{"compound": "Rb2CaThO4", "space_group": "P2/m", "method": "PBEsol", "calculated lowest direct band-gap energy E_dir [eV]": 3.183}
{"compound": "CdI2-type HfSe2", "system": "+2% uniaxial strain along [0001], other dimensions held", "method": "r²SCAN+D3(BJ)", "calculated lowest direct band-gap energy E_dir [eV]": 1.790, "experiment": "unstrained HfSe2 (1T, P-3m1): smallest direct gap 2.02 eV (reflectivity)"}
{"compound": "rock-salt BaO", "space_group": "Fm-3m", "method": "DSH", "calculated lowest direct band-gap energy E_dir [eV]": 4.720, "experiment": "smallest direct gap 3.98 eV (NaCl type, single crystal, 2 K, direct gap at X point)"}
{"compound": "B3As2Sb", "space_group": "P3m1", "system": "-2.25% biaxial strain in the (10-10) plane, other dimensions held", "method": "GLLB-SC", "calculated lowest direct band-gap energy E_dir [eV]": 1.706}
{"compound": "PbZnSSe", "space_group": "P63mc", "method": "LDA", "calculated lowest direct band-gap energy E_dir [eV]": 1.102}
{"compound": "Sc3In3Al2N8", "space_group": "P2/m", "method": "HSE06", "calculated lowest direct band-gap energy E_dir [eV]": 3.341}
{"compound": "tetragonal CsZnTlF4", "space_group": "I4mm", "system": "+2% uniaxial strain along [001]", "method": "optB88-vdW", "calculated lowest direct band-gap energy E_dir [eV]": 4.491}
{"compound": "orthorhombic As2S3", "space_group": "Pnma", "method": "rVV10", "calculated lowest direct band-gap energy E_dir [eV]": 1.115, "experiment": "As2S3 (phase not stated): smallest direct gap 2.9 eV (single crystal, 10 K, strong direct-transition edge, optical absorption)"}
{"compound": "rhombohedral In4Al3As2Sb5", "space_group": "R3m", "method": "HISS", "calculated lowest direct band-gap energy E_dir [eV]": 0.470}
{"compound": "orthorhombic SiO2", "space_group": "Pna2_1", "method": "r²SCAN+rVV10", "calculated lowest direct band-gap energy E_dir [eV]": 6.454, "experiment": "SiO2 (P42/mnm): optical gap 8.75 eV (single crystal, 290 K, optical absorption threshold)"}
{"compound": "stannite CuZn2GaSe4", "space_group": "I-42m", "method": "HISS+SOC", "calculated lowest direct band-gap energy E_dir [eV]": 2.254}
{"compound": "InGaN2", "space_group": "R3m", "system": "at 8 GPa", "method": "r²SCAN", "calculated lowest direct band-gap energy E_dir [eV]": 0.678, "experiment": "In0.5Ga0.5N (alloy, wurtzite, P63mc): band gap 1.75 eV (film, 295 K, optical absorption)"}
{"compound": "RbC2N2Br", "space_group": "C2/m", "system": "-2.25% biaxial strain in the (001) plane, other dimensions held", "method": "WC", "remark": "doubtful", "calculated lowest direct band-gap energy E_dir [eV]": 5.445}
{"compound": "SrMgCdN2", "space_group": "I4mm", "system": "on the lattice of SrMgZnN2", "method": "HSE06", "calculated lowest direct band-gap energy E_dir [eV]": 1.408}
{"compound": "monoclinic Pb2Sn2HgSe5", "space_group": "Cm", "system": "on the lattice of Pb2Sn2HgS5", "method": "r²SCANh", "calculated lowest direct band-gap energy E_dir [eV]": 0.732}
{"compound": "monoclinic Mg2CaI6", "space_group": "C2/m", "method": "DSH", "calculated lowest direct band-gap energy E_dir [eV]": 5.462}
{"compound": "monoclinic KLiSnS2", "space_group": "C2/m", "system": "at 4 GPa", "method": "PBEsol", "calculated lowest direct band-gap energy E_dir [eV]": 1.768}
{"compound": "rhombohedral Ca3Al2Te6", "space_group": "R3", "method": "PBEsol", "calculated lowest direct band-gap energy E_dir [eV]": 0.975}
{"compound": "tetragonal Ba3Sc2Cu2O5S2", "space_group": "I4/mmm", "system": "-0.75% uniaxial strain along [001]", "method": "r²SCAN50", "calculated lowest direct band-gap energy E_dir [eV]": 5.898, "experiment": "unstrained Ba3Sc2Cu2O5S2 (I4/mmm): band gap 3.27 eV (powder, diffuse reflectance)"}
{"compound": "orthorhombic-II HfO2", "system": "+1.2% biaxial strain in the (001) plane", "method": "r²SCAN", "calculated lowest direct band-gap energy E_dir [eV]": 4.006, "experiment": "unstrained HfO2 (monoclinic, P21/c): smallest direct gap 5.61 eV (powder, 300 K, diffuse reflectance)"}
{"compound": "rhombohedral RaSrBr4", "space_group": "R-3m", "system": "+2% biaxial strain in the (0001) plane", "method": "M08-SO", "calculated lowest direct band-gap energy E_dir [eV]": 6.620}
{"compound": "tetragonal YOBr", "space_group": "P4/nmm", "method": "HSE06", "calculated lowest direct band-gap energy E_dir [eV]": 5.677}
{"compound": "rock-salt MgSe", "space_group": "Fm-3m", "system": "-1% uniaxial strain along [111]", "method": "r²SCAN", "calculated lowest direct band-gap energy E_dir [eV]": 3.404, "experiment": "unstrained MgSe (zinc blende, F-43m): band gap 4.05 eV (300 K)"}
{"compound": "tetragonal CsRbCd2P2", "space_group": "P4mm", "method": "LDA", "calculated lowest direct band-gap energy E_dir [eV]": 0.395}
{"compound": "pyrochlore Lu2Ti2O7", "system": "at 3 GPa", "method": "HSEsol", "calculated lowest direct band-gap energy E_dir [eV]": 4.308}
{"compound": "beta-GaSe", "space_group": "P63/mmc", "method": "vdW-DF2", "remark": "doubtful: the gap is so narrow that the bands may be crossed or inverted", "calculated lowest direct band-gap energy E_dir [eV]": 0.073, "experiment": "smallest direct gap 1.97 eV (powder, diffuse reflectance)"}
{"compound": "BaS3", "space_group": "Aea2", "system": "-1.2% uniaxial strain along [010]", "method": "r²SCAN", "calculated lowest direct band-gap energy E_dir [eV]": 1.398, "experiment": "BaS3 (P-421m): optical gap 2.6 eV (give or take 0.1, at room temperature, from a Tauc plot of transmittance, on a polycrystalline film)"}
{"compound": "wurtzite SiGe", "space_group": "P6_3mc", "system": "-2.4% biaxial strain in the (0001) plane", "method": "M08-HX", "calculated lowest direct band-gap energy E_dir [eV]": 3.869}
{"compound": "rhombohedral InGaZnO4", "space_group": "R3m", "system": "at 16 GPa", "method": "DSH", "calculated lowest direct band-gap energy E_dir [eV]": 4.651, "experiment": "InGaZnO4 (R-3m) at ambient pressure: band gap 3.5 eV (single crystal)"}
{"compound": "tetragonal Na2TlAsSe4", "space_group": "I-42m", "method": "HSE06", "calculated lowest direct band-gap energy E_dir [eV]": 2.366}
{"compound": "trigonal MgHg3S4", "space_group": "P3m1", "system": "+4.5% shear strain between [1-100] and [0001]", "method": "HSE06", "calculated lowest direct band-gap energy E_dir [eV]": 0.966, "strain energy per atom [meV atom⁻¹]": 2.526, "shear stress τ [GPa]": 0.717}
{"compound": "orthorhombic Pb3ZnSe4", "space_group": "Amm2", "method": "vdW-DF2", "calculated lowest direct band-gap energy E_dir [eV]": 0.900}